Simulation summary

zinc blende ZnO (-1.2% [001] uniaxial strain) was studied in QSGW, where its theoretical bandgap energy equals 3.82 eV. Experiment gives unstrained ZnO (zinc blende, F-43m) a band gap of 3.27 eV. Mg2CdZn3O6 in P3m1 (-1.6% biaxial strain in the (10-10) plane) was studied in DD-r2SCANH, where its theoretical bandgap energy equals 4.10 eV. In4Se3 in R-3m (on the lattice of In4Te3) was studied in HSE06 hybrid DFT, where its theoretical bandgap energy equals 0.00 eV. In experiments on unstrained In4Se3 (orthorhombic, Pnnm), the band gap is 0.64 eV (direct). Within r2SCAN meta-GGA, cubic As1 Bi3 Tl4 in P-43m is found to have a theoretical bandgap energy of 0.00 eV. Within r2SCAN meta-GGA, trigonal O3 Rb2 Te1 in P321 (+1.5% (0001) biaxial strain, out-of-plane dimension fixed) is found to have a theoretical bandgap energy of 3.89 eV. Ga5Al3TeSe7 in P3m1 (-2.25% biaxial strain in the (0001) plane) was studied in HISS+SOC, where its theoretical bandgap energy equals 0.58 eV. Within r2SCAN meta-GGA, orthorhombic Al2 As3 Ga1 in Imm2 (pressurized to 3 GPa) is found to have a theoretical bandgap energy of 1.73 eV. K3F2Br in Immm (+4.5% uniaxial strain along [100], other dimensions held) was studied in GGA-PBEsol, where its theoretical bandgap energy equals 4.52 eV. Within HSE06 hybrid DFT, tetragonal Ni2 Pd1 Sn1 in P4/mmm is found to have a theoretical bandgap energy of 0.00 eV. Cd4Hg2Se4TeS in Cm was studied in HSE06 hybrid DFT, where its theoretical bandgap energy equals 0.68 eV. tetragonal Pt2 Rh1 Sn1 in P4/mmm (-1.2% [110] uniaxial strain) was studied in HSE06 hybrid DFT, where its theoretical bandgap energy equals 0.00 eV. cubic Cu1 Rh2 Sn1 in Fm-3m (lattice parameters set to Rh₂CuGe values) was studied in GGA-PBEsol, where its theoretical bandgap energy equals 0.00 eV. monoclinic N2 Y3 in C2/m was studied in BLYP, where its theoretical bandgap energy equals 0.00 eV. trigonal Hg1 O1 in P3₂21 (+1.6% [0001] uniaxial strain) was studied in HSE06+D3 (remark: doubtful: two programs disagree under rVV10), where its theoretical bandgap energy equals 2.70 eV. When unstrained Hg1 O1 (Pnma) is measured, the band gap is 2.19 eV (powder, photoconductivity). Hf3C2N in I4/mmm was studied in r2SCAN+rVV10+SOC, where its theoretical bandgap energy equals 0.00 eV. Within EV93, InGaAl2P4 in Amm2 (+0.5% biaxial strain in the (001) plane) is found to have a theoretical bandgap energy of 1.81 eV.